When orthorhombic Al4Cu2WNb [C222] (P-4m2 site ordering) is calculated with r2SCAN, the volume is 14.6 Å³ per atom.

When Re3S3Se2Te [Cm] is calculated with r²SCAN+D3(BJ), the density is 8.702 g/cm³, the mean distance to the nearest neighbour is 2.442 Å, the lattice constant a is 17.35 Å, the lattice constant b is 3.222 Å, the lattice constant c is 6.655 Å and the β of the conventional cell is 105.2 °.

When MgTaPt6 [P4/mmm] is calculated with PBEsol, the elastic constant C33 is 356.2 GPa, the elastic constant C44 is 136.0 GPa, the Poisson's ratio (Hill average) is 0.301, the longitudinal speed of sound in a polycrystal is 4.593 km/s, the transverse speed of sound in a polycrystal is 2.453 km/s and the elastic Debye temperature is 329.6 K.

We ran HSE06 on paraelectric barium monoaluminate (-1.2% [0001] uniaxial strain) (remark: doubtful) and found that its hole mass (harmonic mean over directions) is 2.754 m_e.

We ran HSEsol on Ba3Sr3Ir3Al2Ga [Cm] (-0.8% uniaxial strain along [010]) and found that its calculated band gap is 0.00 eV.

We ran r2SCAN on PX-phase lead titanium oxide (external pressure of 5 GPa) and found that its volume is 13.8 Å³ per atom. As measured, PbTiO3 (I4/m) at ambient pressure has a volume of 14.65 Å³/atom (293 K, diffraction).

We ran r²SCAN0 on cubic TbBa2SbO6 [Fm-3m] and found that its net moment is 0.60 μB per atom.

When C6H2F4O2 [P21/c] (at 1.5 GPa) is calculated with rVV10 (remark: doubtful), the hole mass (harmonic mean over directions) is 7.159 m_e.

We ran AM05 on tetragonal Mg4RbPAs2 [P4/mmm] (remark: without LO-TO splitting) and found that its top optical phonon is 322 cm⁻¹.

We ran optB88-vdW on gamma-gallium(II) selenide (+1% [11-20] uniaxial strain) and found that its mean electron mass is 0.12 electron masses. Experiment gives unstrained GaSe (phase not stated) an electron mass of 0.17 m_e (in the basal plane, direct-gap conduction band minimum).

We ran PBEsol on hexagonal CuCsSe [P63/mmc] and found that its hole mass (harmonic mean over directions) is 0.146 m_e, its shear modulus (Hill average) is 22.62 GPa, its Young's modulus (Hill average) is 56.91 GPa, its elastic constant C11 is 87.05 GPa and its elastic constant C12 is 34.01 GPa.

When triclinic C8H12P4 [P-1] (external pressure of 3 GPa) is calculated with HSE06+D3(BJ), the calculated band gap is 2.68 eV.

When monoclinic SnZnAg2STe3 [Cm] (+1% biaxial strain parallel to (001)) is calculated with HSE06, the calculated smallest direct gap is 0.448 eV.

We ran HSE06 on Ga2Al5P7 [R3m] and found that its lattice constant a is 3.866 Å, its lattice constant c is 66.28 Å, its density is 2.853 g/cm³ and its mean distance to the nearest neighbour is 2.367 Å.

We ran HSE06 on cubic Co4NbSc [F-43m] and found that its density of states within about 0.2 eV of the Fermi level is 0.610 states/eV per atom.

When tetragonal CmSe2 [P4/nmm] is calculated with PBEsol+SOC, the density of states within about 0.2 eV of the Fermi level is 0.211 states/eV per atom, the largest spin moment on one atom is 6.420 μB and the largest orbital moment on one atom, in size is 0.113 μB.

When rhombohedral AgGdS2 [R-3m] is calculated with PBEsol+SOC, the calculated band gap is 0.97 eV.

We ran r²SCAN+rVV10 on Al3B3N4Sb2 [P3m1] and found that its density is 4.599 g/cm³, its mean distance to the nearest neighbour is 1.823 Å, its lattice constant a is 3.055 Å, its lattice constant c is 18.44 Å and its mean distance from the Sb site to its first shell of neighbours is 2.154 Å.

We ran PBEsol+DMFT on Ta2Al3Ti2 [R-3m] and found that its calculated band gap is 0.00 eV.

When trigonal Hg3SSe2 [P3m1] (+2% [0001] uniaxial strain) is calculated with CAM-B3LYP, the calculated smallest direct gap is 2.172 eV.

We ran SCAN on rhombohedral Pd2Te3 [R-3m] and found that its calculated band gap is 0.00 eV.

We ran r2SCAN on Pb4SnS2Se3 [R-3m] (-2% biaxial strain in the (0001) plane) (remark: doubtful: the gap is so narrow that the bands may be crossed or inverted) and found that its calculated smallest direct gap is 0.318 eV.

We ran OFR2 on tetragonal Sn3CdO4 [I4mm] and found that its hole mass (harmonic mean over directions) is 0.652 m_e.

When hexagonal GaAlNp [P6/mmm] (+3.6% biaxial strain in (0001), no Poisson relaxation) is calculated with PET-OMat-S (machine-learned potential), the energy relative to the unstrained cell is 25.94 meV/atom and the mean in-plane stress, positive in tension is 5.502 GPa.